First-principles data

[r2SCAN+U] trigonal LiFeIn₂O₅ [P3m1, #156]: largest atomic magnetic moment = 3.79 μB, magnetization = 0.00 T, energy by which FM order is favored over the best competing order = -225 meV per magnetic atom
[r2SCAN+U] monoclinic CsCr₂F₅ [C2/c, #15]: largest atomic magnetic moment = 3.13 μB, magnetization = 0.00 T, energy by which FM order is favored over the best competing order = -32.2 meV per magnetic atom
[r²SCAN] CsLiOs2O6 [P63/mmc]: largest atomic magnetic moment = 0.84 μB, magnetization = 0.00 T, energy by which FM order is favored over the best competing order = -104 meV per magnetic atom
[r²SCAN] tetragonal Eu₃V₂O₇ [I4/mmm, #139]: largest atomic magnetic moment = 6.62 μB, magnetization = 1.83 T
[r2SCAN+rVV10] tetragonal ordered Cs₀.₅Li₀.₅MnSb [P4mm, #99]: largest atomic magnetic moment = 4.09 μB, magnetization = 0.00 T, energy by which FM order is favored over the best competing order = -305 meV per magnetic atom
[GGA-PBE] rhombohedral Pu₂Pt₃Ga [R3̄m, #166]: largest atomic magnetic moment = 5.04 μB, magnetization = 1.13 T, magnitude of the spin polarisation of the Fermi-level density of states = 81 %, energy by which FM order is favored over the best competing order = 14 meV per magnetic atom
[r2SCAN+rVV10] monoclinic Fe₂SbSe₄Cl [C2/c, #15]: largest atomic magnetic moment = 3.26 μB, magnetization = 0.00 T
[r²SCAN] Fe3WN4 [Pm-3m]: largest atomic magnetic moment = 3.41 μB, magnetization = 0.00 T, magnitude of the spin polarisation of the Fermi-level density of states = 0.0 %, energy by which FM order is favored over the best competing order = -271.9 meV per magnetic atom
[r²SCAN] cubic Lu₂Tc₂O₇ [Fd3̄m, #227]: largest atomic magnetic moment = 1.69 μB, magnetization = 0.00 T, energy by which FM order is favored over the best competing order = -42 meV per magnetic atom
[r2SCAN+U] orthorhombic VSbO₃ [Pnma, #62]: largest atomic magnetic moment = 1.59 μB, magnetization = 0.40 T, energy by which FM order is favored over the best competing order = 1 meV per magnetic atom
[GGA-PBE] orthorhombic FeRhAs [Pnma, #62]: largest atomic magnetic moment = 2.27 μB, magnetization = 0.61 T, magnitude of the spin polarisation of the Fermi-level density of states = 41 %, energy by which FM order is favored over the best competing order = 51 meV per magnetic atom
[r²SCAN] rhombohedral silver chromium diselenide [R3m, #160]: largest atomic magnetic moment = 3.04 μB, magnetization = 0.43 T, energy by which FM order is favored over the best competing order = 16 meV per magnetic atom; vs experimental value: AgCrSe2 (hexagonal delafossite-type, polar R3m): saturation moment per atom = 0.7 μB (single crystal, in a saturating field, pulsed-field magnetization); AgCrSe2 (layered R3m, ordered Ag): ordered moment = 2.58 μB (for Cr, 1.5 K, neutron powder diffraction)
[r²SCAN] orthorhombic ZrMn₄P₂ [Cmmm, #65]: largest atomic magnetic moment = 2.43 μB, magnetization = 0.00 T, magnitude of the spin polarisation of the Fermi-level density of states = 0.0 %, energy by which FM order is favored over the best competing order = -224 meV per magnetic atom
[r²SCAN] monoclinic CuCdO₂ [C2, #5]: largest atomic magnetic moment = 0.54 μB, magnetization = 0.00 T, energy by which FM order is favored over the best competing order = -87 meV per magnetic atom
[r²SCAN] orthorhombic Mg₂MnO₄ [Imma, #74]: largest atomic magnetic moment = 2.52 μB, magnetization = 0.00 T, energy by which FM order is favored over the best competing order = -3 meV per magnetic atom
[r2SCAN+U] orthorhombic Sr₂Co₂O₅ [Pmc2₁, #26]: largest atomic magnetic moment = 2.83 μB, magnetization = 0.00 T, energy by which FM order is favored over the best competing order = -171.1 meV per magnetic atom; vs experimental value: SrCoO2.5 (Ima2): ordered moment = 3.12 μB (for Co, give or take 0.13, the larger of two, on the octahedral site, at 10 K, by neutron diffraction, on a powder)